wurtzite BeO [P63mc], P on Be's site, charge +3, no free-carrier scattering, 1e20 defects/cm³ by r²SCAN + T-matrix and Boltzmann transport (remark: this method missed its lab check on dopants that give free carriers) -> mean phonon-defect scattering rate from the mass change alone (3 THz) 0.34 ns⁻¹, mean phonon-defect scattering rate from the mass change alone (4 THz) 1.3 ns⁻¹, mean phonon-defect scattering rate from the mass change alone (6 THz) 12 ns⁻¹, mean phonon-defect scattering rate from the mass change alone (8 THz) 90 ns⁻¹, mean phonon-defect scattering rate from the mass change alone (12 THz) 53 ns⁻¹, mean phonon-defect scattering rate from the mass change alone (16 THz) 76 ns⁻¹
La-doped polar orthorhombic Hf0.5Zr0.5O2 (Pca2₁) with La on 6.25% of cation sites and charge-compensating vacancies on 1.56% of O sites, (111) film at -1% biaxial strain, one quasi-random Hf15Zr15La2O63 cell, single domain, axis 1 the long one and 3 along the polarization as counted from fluorite by r²SCAN+rVV10 (remark: not checked against measurements) -> elastic constant C44 89 GPa, elastic constant C55 84 GPa, elastic constant C66 117 GPa
gas-phase ion-pair formation e⁻ + Sb(OEt)3 → Sb(OEt)2⁻ + OEt⁺ (rearranged) + e⁻ by PBE0-D3(BJ)//ωB97X-D3(BJ) (remark: not checked against measurements) -> thermochemical threshold energy at 0 K 8.26 eV
monoclinic hafnium oxide, Mn at the Hf position, charge +1, spin 2, about C1 symmetry, nucleus: O with 1 Mn at 1.93 Å and 2 Hf at 2.14 to 2.24 Å, 1.93 Å from the atom with the most spin by HSE (remark: the ground state is unsure) -> isotropic ¹⁷O hyperfine coupling a -0.73 MHz, axial ¹⁷O hyperfine coupling b (A∥ = a + 2b) 4.41 MHz, quadrupole coupling eQVzz/h of ¹⁷O -5.25 MHz, field-gradient asymmetry η 0.74, net spin on the atom (in its Voronoi cell) 0.045 electrons, net p spin on the atom (in its PAW sphere) 0.029 electrons
uncovered (0001) face of ruthenium, C atom (in C14H17Ru; bonded to H, 2 C and Ru; one of 5 alike) of the adsorbed product of the step Ru(EtCp)2 → C14H17Ru* + H* (Ru(EtCp)2 dissociates at a C-H bond of an ethyl's CH3), coverage 0.99 per nm² by r²SCAN ΔSCF on r²SCAN+rVV10 geometries (remark: its lab check passed, but had no case like this; the product may have lower forms; the hole is probably overscreened in this small cell; a charge-transfer final state, so the main line may lie higher) -> core-level C 1s binding energy (from the Fermi level, calibrated to one measured line) 285.39 eV
F-43m InAs containing 6.6×10²⁰ cm⁻³ of Sn_In defects (3.7% of In sites), periodic array of neutral dopants, at the undoped r2SCAN+rVV10 lattice, no spin-orbit coupling by HSE06 on r²SCAN geometries (remark: not checked against measurements) -> dopant scattering potential for electrons (rms matrix element times cell volume, between states 0.60 Å⁻¹ apart and 1.21 eV from the band edge) 190 eV Å³
silver [Fm-3m], Ta at a substitutional site by r²SCAN + defect scattering theory (remark: its electronic state is unsure) -> residual resistivity in the dilute limit 16.7 μΩ cm per at.%
reaction RhCl(CO)2* + AlCl2* → Rh(CO)2* + AlCl3* on the Al/Rh-terminated RhAl(110) surface by harmonic transition-state theory on rev-vdW-DF2 (remark: this method missed its lab check on barriers; close to its periodic image, so may depend on the cell's size; the saddle is only one stage's, and another may be higher; DFT didn't follow the whole path) -> log10 of the forward rate constant in s⁻¹ (200 °C, per site at unit coverages) 12.4, log10 of the forward rate constant in s⁻¹ (300 °C, per site at unit coverages) 12.3, log10 of the forward rate constant in s⁻¹ (400 °C, per site at unit coverages) 12.2, log10 of the backward rate constant in s⁻¹ (300 °C, per site at unit coverages) 7.3
a (110) superlattice of rutile TiO2 and ZrO2, 2 and 1 cation planes in turn, stress-free, space group P-1, the ideal rutile cell's axes a ≤ b, single domain at 0 K and fixed strain by r²SCAN+rVV10 with PBEsol's Born charges and ε∞ (remark: this method missed its lab check; the rutile cell can't hold a distortion that may lower it; undoped rutile TiO2 comes out much too soft) -> permittivity between fields of ±1 MV/cm (normal to the layers) 72.9, polarization induced by 1 MV/cm (normal to the layers) 6.37 μC/cm², energy density stored at 1 MV/cm (normal to the layers) 3.15 J/cm³
Y in place of Hf paired with a vacancy of O at the 180° domain wall on (010) in polar orthorhombic (Pca21) HfO2, with the tetragonal pattern kept and the polar layers in register, charge +1, defect at (0, 0, 0) and (0.25, -0.25, 0.25) of the non-polar parent's cell, 3-fold O site, one defect per 53 Å² of wall by LDA on r²SCAN+rVV10 geometries (remark: not checked against measurements; the wall slides freely from some places; the wall is held partway through a step, so it depends on the defects' spacing; uncorrected for its images' field, which can attract the wall) -> binding energy to the wall (positive if they attract) 0.531 eV
Ge–Si bond oxidation in GeH2(SiH3)-SiH3 (SiGe model cluster) by aqueous ClO⁻, 3 further explicit waters, etchant at 1 mol/L, one-step oxidation by ωB97M-V/SMD//B3LYP-D4 (remark: this method missed its lab check; ωB97M-V's barriers for Ge and SiGe are far above those from measured etch rates) -> Gibbs energy barrier at 25 °C (largest rise from the reactants or any minimum reached first) 57.2 kJ/mol, log10 of the Eyring rate per bond in s⁻¹ (25 °C, 1 mol/L of etchant) 2.8, log10 of the second-order Eyring rate constant per bond in L mol⁻¹ s⁻¹ (25 °C, dilute limit) 2.8
iridium monosilicide (201) [Pnma], outer planes as cut: Si/Ir/IrSi/IrSi at depths of 0.0/0.4/0.6/1.6 Å, axes: 5.6 × 3.3 × 6.3 Å by optB88-vdW//rev-vdW-DF2 (remark: not checked against measurements) -> work function 5.0 eV; vs observed: IrSi (Pnma): work function 5.08 eV (photoemission in UHV)